Calculated properties

Crystal  Symmetry  Functional  Shear modulus μ [GPa]  E-modulus [GPa]  observed
SmYGe₂  P2₁/m, No. 11  DFT-r2SCAN  58  140  -
GaVO₄ (gallium vanadate)  P3₁21, No. 152  r2SCAN+U  15  34  -
TiMnCo  Cmcm  DFT-r2SCAN  87  214  -
Th₇Co₄Si₉  P-6, No. 174  DFT-r2SCAN  62  155  -
BaSe₃ (barium triselenide)  P-42₁m, No. 113  r2SCAN+rVV10  23  58  -
NbV2O6  Pc  r2SCAN+U  96  248  -
CaLaSc₃RuSn₂  P4/mmm, No. 123  DFT-r2SCAN  40  100  -
BeTe  F-43m  DFT-r2SCAN  43  103  -
NaGdO₂  R-3m, No. 166  DFT-r2SCAN  52  130  -
CsY₃Ga₂Te₄  P2/m, No. 10  r2SCAN+rVV10  15  38  -
Cd2BeTe3  Cmc21  r2SCAN+rVV10  20  52  -
Li₁₁Ti₂₄N₃₆  P2/m, No. 10  DFT-r2SCAN  100  248  -
Ta₄Ni₇Al₄  P-43m, No. 215  DFT-r2SCAN  74  198  -
GaSeBr  P3m1, No. 156  r2SCAN+D4  13  34  -
Mg₄UON₄  I4/m, No. 87  DFT-r2SCAN  100  248  -
La3BN3  P4/mmm  DFT-PBEsol  62  160  -
Cs₂InGaTeS₃  C2/c, No. 15  r2SCAN+rVV10  9  25  -
Hf₃ZrO₈  P-1, No. 2  r2SCAN+rVV10  102  258  -
SnO₂ (tin dioxide)  P2₁/c, No. 14  r2SCAN+rVV10  94  244  SnO2 (P42/mnm): shear modulus = 98 GPa (polycrystal, ultrasonic), Young's modulus = 230 GPa (typical, dense ceramic)
NiGe(OH)₆  P2₁, No. 4  r2SCAN+U  66  158  -
Ir₂TlAs₂  I4/mmm, No. 139  DFT-PBEsol  32  84  -
Ra₂PO₂N₂H  Pnma, No. 62  r2SCAN+rVV10  41  105  -
InGaAs₂  Pmc2₁, No. 26  DFT-r2SCAN  36  91  -
CsSnTe₂  P-1, No. 2  r2SCAN+rVV10  5  13  -
LaTi26Tc27  Pm-3m  DFT-r2SCAN  75  201  -
GaTi₂VO₈  Pc, No. 7  r2SCAN+rVV10  70  190  -
Ir₃Be₂Al  P-3m1, No. 164  DFT-r2SCAN  136  347  -
K₃Cu₂GeP₃  Cmcm, No. 63  DFT-r2SCAN  31  76  -
ZrSi₂ (zirconium disilicide)  Cmcm, No. 63  DFT-r2SCAN  101  241  Young's modulus = 262.82 GPa (293 K)
Rb₄Ta₅W₁₀N₂₀  Amm2, No. 38  r2SCAN+rVV10  98  257  -
ScTc2  Fd-3m  DFT-r2SCAN  33  93  -
Ca₁₅Ge₈SiO₃₂  P1, No. 1  DFT-r2SCAN  46  117  -